First-principles data

Formula, Space group, Case, experimental value, Theory, Remark, Result
trigonal Te, P3121, on the r2SCAN+rVV10 structure, band gap = 0.33 eV (hexagonal), r2SCAN0, -, calculated band gap 1.28 eV
Heusler GaTiNi₂, Fm3̄m, -, "formation enthalpy = -170 kJ/mol, or -0.4405 eV/atom (298 K, direct reaction calorimetry)", r2SCAN meta-GGA, -, energy of formation -0.55 eV/atom
NaClO₃, P2₁3, at the r²SCAN equilibrium geometry, formation enthalpy = -358.6 kJ/mol (298 K), RPA, -, energy of formation -0.68 eV/atom
MgCaSiO₄ olivine, -, -, "formation enthalpy = -3.3508 eV/atom (monticellite, 298 K)", r2SCAN0, -, energy of formation -3.27 eV/atom
gurimite (V₂Ba₃O₈), -, -, "optical gap = 4.0 eV (rhombohedral, fundamental absorption boundary, optical absorption)", LAK, -, calculated least direct gap 4.42 eV
Nb₃CuO₈, P2₁/c, -, "a = 7.536 Å (powder X-ray diffraction, on the paper's own axes)", DFT (PBE), -, lattice constant a 7.624 Å; lattice constant b 5.077 Å; lattice constant c 15.473 Å; cell angle β 107.07 degrees
CuCa₂O₃, Immm, -, "Debye temperature = 513 K (polycrystal, calorimetric, heat capacity fit)", MS2, -, longitudinal speed of sound 7.08 km/s; transverse speed of sound 4.03 km/s; Debye temperature 565 K
Al₄W, Cm, -, -, AM05, -, net moment 0.00 μB/atom
GaCl₃, C2/m, -, -, DFT (PBEsol), -, lattice constant a 12.643 Å; lattice constant b 6.967 Å; lattice constant c 7.284 Å; cell angle β 127.78 degrees
AlB2-type CrB₂, -, -, a = 2.973 Å (hexagonal), r2SCAN0, -, lattice constant a 2.981 Å; lattice constant c 3.100 Å
Ni2VGa, Fm-3m, -, a = 5.806 Å (diffraction), DFT (PBEsol), -, lattice constant a 5.727 Å
InBa₃S₄Cl, I4/mcm, r2SCAN+rVV10 optimized structure, -, QSGW with the vertex, -, calculated band gap 4.91 eV
γ-Ge3N4, Fd-3m, -, -, revPBE, -, volume 10.4 Å³/atom
Nb₂K₃AsSe₁₁, Cc, -, -, optB88-vdW, -, calculated least direct gap 1.15 eV
perovskite CoKF₃, Pm3̄m, -, -, HSE06+D3, -, calculated least direct gap 5.09 eV
Fe2P-type Pd₂Ge, -, -, -, BLYP, -, net moment 0.00 μB/atom
rhombohedral Sb₂Te₃, -, -, bulk modulus = 40 GPa (equation of state with B' = 4.0), optB86b-vdW, -, bulk modulus 35 GPa
ZnCs₂Ge₃Se₈, P2₁2₁2₁, -, "a = 7.576, b = 12.619, c = 17.654 Å (293 K, diffraction, on the paper's own axes)", PBE0, -, lattice constant a 7.660 Å; lattice constant b 13.687 Å; lattice constant c 17.793 Å
InZr₂C MAX phase, -, -, -, BEEF-vdW, -, elastic constant C33 215 GPa; elastic constant C44 74.0 GPa; elastic constant C66 93.5 GPa
Sn₃Y₅, P6₃/mcm, -, "formation enthalpy = -582.4 kJ/mol, or -0.7545 eV/atom (calorimetry)", "PET-OMATPES (a learned potential that was trained on r2SCAN), at its own relaxed structure and not DFT's", -, energy of formation -0.89 eV/atom
Pb3(B3O7)(NO3), Pnma, -, "volume = 13.46 Å³/atom (293 K, diffraction)", RPBE, it relaxed far from the starting structure, volume 15.7 Å³/atom
wittichenite (Cu₃BiS₃), -, -, volume = 19.26 Å³/atom (diffraction), r2SCAN meta-GGA, -, volume 19.3 Å³/atom
antifluorite Be₂B, -, -, volume = 8.49 Å³/atom (diffraction), vdW-DF-cx, -, volume 8.0 Å³/atom
AlSb, F-43m, -, "longitudinal speed of sound = 4.85 km/s (298 K), transverse speed of sound = 2.84 km/s, Debye temperature = 292 K (zincblende, 300 K)", DFT-LDA, -, longitudinal speed of sound 4.73 km/s; transverse speed of sound 2.64 km/s; Debye temperature 285 K
ilmenite TiNiO₃, -, r2SCAN+D3 geometry, -, HSE06 hybrid DFT, "on the structure from r²SCAN+D3, of the electrons alone, at long wavelengths", refractive index 2.28; birefringence 0.153
cubic TiCaO₃, Pm3̄m, -, "TiCaO3 (orthorhombic, Pnma): band gap = 3.6 eV", r2SCAN+D4, -, calculated band gap 2.34 eV
B1 MgO, -, at the r²SCAN equilibrium geometry, band gap = 7.5 eV (cubic), CAM-B3LYP, -, calculated least direct gap 9.93 eV
V6O13, C2/m, -, -, r2SCAN+D4, -, spin moment of V 0.74 μB; spin moment of O 0.14 μB
CTGS (TaGa₃Ca₃Si₂O₁₄), -, -, "a = 8.098, c = 4.977 Å (single crystal, 100 K, single-crystal X-ray diffraction)", vdW-DF2, -, lattice constant a 8.317 Å; lattice constant c 5.075 Å
half-Heusler CoTiSb, F4̄3m, -, a = 5.872 Å (MgAgAs type (half-Heusler)), HSE06+D3, -, lattice constant a 5.729 Å
polydymite (Ni₃S₄), -, -, volume = 16.05 Å³/atom (diffraction), HSEsol, -, volume 15.1 Å³/atom
rock-salt YbS, Fm-3m, -, formation enthalpy = -97.9 kcal/mol (298 K), HSEsol, -, energy of formation -2.35 eV/atom